Calculated properties

compound  space group  system  functional  remark  result  observed
trirutile Ta$_2$VO$_6$  -  Sb at the vanadium position ($\mathrm{Sb_{V}}$), 1 in every 4 substituted  HSE06  not the ground state; doubtful: the moment doesn't fit the electron count, so bands are partly filled on this k-mesh  theoretical widest gap near the Fermi level 1.364 eV; theoretical gap between filled and empty levels 0.000 eV; net spin moment of the cell 8.75 μB; largest spin moment on one atom 2.569 μB  -
ScTeI  -  S at the Te position ($\mathrm{S_{Te}}$) in a sheet, 1 in every 12 substituted  HSE06  -  theoretical widest gap near the Fermi level 1.688 eV; theoretical gap between filled and empty levels 1.688 eV  -
wurtzite GaP  P6$_3$mc  vanadium at the Ga position, 1 in every 18 substituted  DD-r2SCANH  -  theoretical widest gap near the Fermi level 1.880 eV; theoretical gap between filled and empty levels 1.880 eV; net spin moment of the cell 2 μB; largest spin moment on one atom 1.834 μB  GaP (P63mc): band gap = 2.19 eV (nanostructure, film, 10 K, photoluminescence excitation)
CaTi2O4-type MgAl$_2$O$_4$  -  Te at the Al position ($\mathrm{Te_{Al}}$), 1 in every 12 substituted  PBEsol  doubtful  theoretical widest gap near the Fermi level 1.561 eV  -
LiO  P$\bar{6}$m2  neutral O vacancy defect ($\mathrm{v_{O}}$), 48-atom supercell  HSE06  -  theoretical widest gap near the Fermi level 4.203 eV; theoretical gap between filled and empty levels 4.203 eV  undoped LiO (P63/mmc): optical gap = 3.0 eV (powder, 295 K, UV/Vis diffuse reflectance)
CaPdO$_3$  P6$_3$22  Sr at the Ca position ($\mathrm{Sr_{Ca}}$), 1 in every 6 substituted  DSH  -  theoretical widest gap near the Fermi level 4.572 eV; theoretical gap between filled and empty levels 4.572 eV  -
InAl$_3$N$_4$  Pm  neutral N vacancy defect ($\mathrm{v_{N}}$) (site 3 of 8), 32-atom supercell  HSE06  -  theoretical widest gap near the Fermi level 2.334 eV; theoretical gap between filled and empty levels 0.503 eV; net spin moment of the cell 1 μB; largest spin moment on one atom 0.084 μB  -
In$_5$Ga$_3$P$_4$As$_4$  R3m  neutral P vacancy defect ($\mathrm{v_{P}}$) (site 1 of 4), 48-atom supercell  HSE06  -  theoretical widest gap near the Fermi level 0.247 eV; theoretical gap between filled and empty levels 0.000 eV; largest spin moment on one atom 0.092 μB  -
GeSi$_7$  P2/c  -  HSE06  -  theoretical widest gap near the Fermi level 1.141 eV; theoretical gap between filled and empty levels 1.141 eV  -
Sc3InN4  Cmmm  Ti substituting for Sc (site 3 of 3), 1 in 12  HSE06  -  theoretical widest gap near the Fermi level 1.476 eV; theoretical gap between filled and empty levels 0.000 eV  -
AsSeCl  -  2D form  WC  -  theoretical widest gap near the Fermi level 1.282 eV; theoretical gap between filled and empty levels 1.282 eV  -
W$_2$S$_3$Te  -  2D form  PBEsol  -  theoretical widest gap near the Fermi level 1.625 eV; theoretical gap between filled and empty levels 1.625 eV  -
Cd4Sn5GeO16  P-1  neutral O vacancy (site 8 of 8), 26-atom cell  PBEsol  -  theoretical widest gap near the Fermi level 0.843 eV; theoretical gap between filled and empty levels 0.843 eV  -
HfTeSe4  C2/m  -  vdW-DF3-opt1  -  theoretical widest gap near the Fermi level 0.629 eV; theoretical gap between filled and empty levels 0.629 eV  -
YCuOSe  P4/nmm  Li at the Cu position ($\mathrm{Li_{Cu}}$), 1 in every 8 substituted  evGW0@r2SCAN  -  theoretical widest gap near the Fermi level 2.261 eV; theoretical gap between filled and empty levels 2.261 eV  undoped YCuOSe (P4/nmm): optical gap = 2.58 eV (polycrystal, bulk sample)
HfSnGe$_2$O$_8$  C2/m  neutral O vacancy defect ($\mathrm{v_{O}}$) (next to 2 Ge and 1 Sn), 36-atom supercell  r2SCAN  -  theoretical widest gap near the Fermi level 2.505 eV; theoretical gap between filled and empty levels 2.505 eV  -